Simulation summary

Compound; Space group; System; Functional; Remark; Result; measured
SiO2; P6322; uniaxially strained by -2.4% along [11-20]; HSE06 hybrid DFT; -; "computed lowest direct band-gap energy E_dir 7.434 eV; median of the energy distribution of optical transitions 15.85 eV"; unstrained SiO2 (P42/mnm): optical gap = 8.75 eV (single crystal, 290 K, optical absorption threshold)
MnPt7; I4/mmm; -; MACE-MPA-0 (machine-learned potential); -; "isotropic shear modulus μ (Hill approximation) 73.93 GPa; polycrystalline Young's modulus (Hill) 201.5 GPa; elastic stiffness c11 313.8 GPa; elastic stiffness c12 217.3 GPa; elastic stiffness c13 206.6 GPa; elastic stiffness c33 312.1 GPa"; -
Cu2ZnGeTe4; Ama2; -; r2SCAN meta-GGA; -; mean atomic volume 27.2 Å^3/atom; -
In2SeS; P2/m; -; DFT-LDA; doubtful; effective mass of electrons 0.27 m_0; -
Mn2AlGaGe2; Imma; in the ferromagnetic phase; DFT (PBEsol); -; "a-axis length 5.467 angstrom; b 5.480 angstrom; c-axis length 11.53 angstrom; crystal density 6.767 g cm⁻³; mean nearest-neighbour distance 2.499 angstrom"; -
SrSiF6; R-3; -; DFT (PBEsol); -; "crystal density 2.788 g cm⁻³; mean nearest-neighbour distance 1.790 angstrom; a-axis length 5.780 angstrom; c-axis length 14.19 angstrom; mean distance d_avg of the 6 nearest atoms from the Si site 1.704 angstrom"; -
SrV2Al9; P6/mmm; -; BEEF-vdW; -; electronic density of states near the Fermi level (within about 0.4 eV) 0.527 states/eV per atom; -
Sc2Cr2CSi2; C2/m; at 16 GPa; DFT (PBEsol); -; mean atomic volume 12.8 Å^3/atom; -
SrMgAg2In2; P-3m1; +1% equibiaxial strain in (0001), other strain components zero; TM; doubtful; strain energy 2.019 meV/atom; -
W3Mo2N5; Cm; biaxial ε_∥ = -0.5%, (001) plane; DFT (PBEsol); -; "electronic density of states near the Fermi level (within about 0.2 eV) 0.512 states/eV per atom; strain energy 1.167 meV/atom; half-trace of the in-plane stress tensor (compression negative) -3.442 GPa"; -
K7In5Sb4O16; P2; -; DFT (PBEsol); doubtful; effective mass of electrons 1.38 m_0; -
Sc4BiSe3; Pmmm; uniaxially strained by +1.2% along [010]; HSE06 hybrid DFT; -; "electronic density of states near the Fermi level (within about 0.2 eV) 0.454 states/eV per atom; strain energy 1.775 meV/atom; uniaxial stress σ (positive in tension) 2.079 GPa"; -
Cs3RbIr2Cl2Br10; Pmm2; P = 2 GPa; BEEF-vdW; -; magnetic moment per atom 0.11 μB per atom; -
Cu3AuAg2Zn8; Pm; P = 5 GPa; DFT (PBEsol); doubtful: the cells may differ in a second way, such as a distortion that only some of them made, so their differences needn't come from the stated change; mean atomic volume 13.4 Å^3/atom; -
Bi3SbSeTe5; Pm; +1% biaxial strain in the (001) plane, other dimensions held; HSEsol; -; computed band-gap energy 0.53 eV; -
Zr2V2C3N; R-3m; -; DFT (PBEsol); -; "electronic density of states near the Fermi level (within about 0.2 eV) 0.414 states/eV per atom; isotropic shear modulus μ (Hill approximation) 162.0 GPa; polycrystalline Young's modulus (Hill) 406.6 GPa; elastic stiffness c11 473.6 GPa; elastic stiffness c12 118.5 GPa; elastic stiffness c13 219.0 GPa"; -